We ran PET-OMat-S (machine-learned potential) on Al2PCl (R-3m) and found that its formation energy is -0.37 eV atom⁻¹.

When ordered Na0.5Li0.5BaPdH3 (P-3m1) is calculated with revPBE, the formation energy is -0.37 eV atom⁻¹.

When InGa5N6 (P3m1) is calculated with MACE-MPA-0 (machine-learned potential), the formation energy is -0.40 eV atom⁻¹.

We ran SevenNet-l3i5 (machine-learned potential) on cuprous selenide (Cu2Se) (Cmcm) and found that its formation energy is -0.04 eV atom⁻¹. Experiment gives Cu2Se (P21/c) a formation enthalpy of -59.31 kJ/mol (powder, 298.15 K, calorimetry).

We ran DFT (PBE) on AgNaHI (P4mm) and found that its formation energy is -0.07 eV atom⁻¹.

We ran DFT (r2SCAN) on ordered Ga0.5Al0.5As0.25Sb0.75 (Pm) and found that its formation energy is -0.30 eV atom⁻¹.

When Pb3HgS4 (P3m1) is calculated with DFT (PBEsol), the formation energy is -0.28 eV atom⁻¹.

When Cd7S2Se5 (Immm) (Immm order with 43% unlike pairs) is calculated with PET-MAD-S 1.6 (machine-learned potential), the formation energy is -0.68 eV atom⁻¹.

When YPt4B (P6/mmm) is calculated with DFT (PBEsol), the formation energy is -0.78 eV atom⁻¹.

When MnNi3 (Pmmm) is calculated with DFT (PBE), the formation energy is -0.03 eV atom⁻¹.

When Ti3VWC5 (R3m) is calculated with DFT (r2SCAN), the formation energy is -0.76 eV atom⁻¹.

We ran r2SCAN+SOC on InGaAlP3 (C222_1) (remark: doubtful: it includes the strain energy of another functional's geometry) and found that its formation energy is -0.53 eV atom⁻¹.